Task: estimate the r2SCAN meta-GGA result for CaYIr3Ga (space group R3m).
Answer: atomic volume 17.8 Å³ per atom

Q: What does r2SCAN meta-GGA give for SmY2Ta3O12 (space group C2/c)?
A: The decomposition energy ΔE_d (compound minus competing phases) is 5 meV/atom.

Q: What does phonons at Γ and the response to a field (r²SCAN) give for Pd3SnO8 (space group Pmn2_1)?
A: The zero-frequency dielectric constant ε(0) given to AMSET is 18.5 and the polar phonon effective energy ħω_eff is 57 meV.

Task: estimate the r2SCAN meta-GGA result for the (331) surface of HfNiSi (space group F-43m) (no spin) (remark: may be polar).
Answer: surface formation energy 2.55 J m⁻²

Q: What does r2SCAN meta-GGA give for ZnAl5 (space group P6_3/mmc)?
A: The atomic volume is 15.7 Å³ per atom.

Task: estimate the r2SCAN meta-GGA result for a (100)-oriented half-Heusler TaCoSn surface (space group F-43m) (spin polarization neglected).
Answer: surface formation energy 2.51 J m⁻²

Task: estimate the r2SCAN meta-GGA result for Tc2Ru3C (space group P-6m2).
Answer: TD-DFT reflectivity R at λ = 58.4 nm 33.0 %, TD-DFT reflectivity R at λ = 30.4 nm 0.65 %, TDDFT absorption depth at 58.4 nm 4.1 nm and TDDFT absorption depth at 30.4 nm 18.8 nm

Q: What does HSE06+D3 give for GeTe2S8O18F6 (space group P-1)?
A: The atomic volume is 16.4 Å³ per atom.

Task: estimate the r2SCAN meta-GGA result for a (210)-oriented tetragonal GeO2 surface.
Answer: surface formation energy 1.42 J m⁻²

In the lab, CoTa2O6 (P42/mnm) shows a volume of 11.43 Å³/atom (diffraction).
Task: estimate the r²SCAN+U result for trirutile CoTa2O6.
Answer: atomic volume 11.5 Å³ per atom

Task: estimate the Boltzmann equation in r²SCAN result for anti-bixbyite Mg3N2.
Answer: r2SCAN BTE coherent share of κ_lat at 300 K 7.22 %, κ_ph anisotropy ratio (max/min, 300 K, r2SCAN-BTE) 1.00, lattice thermal conductivity along the least conductive direction at 300 K (BTE, r2SCAN) 14.47 W/m-K, average phonon linewidth-to-frequency ratio at 300 K from the Boltzmann transport equation with r2SCAN 1.07 % and r2SCAN direction-averaged lattice thermal conductivity κ_L at 300 K 14.5 W/m-K

Task: estimate the r2SCAN meta-GGA result for HfZr2O6 (space group Imma).
Answer: E_form -3.72 eV per atom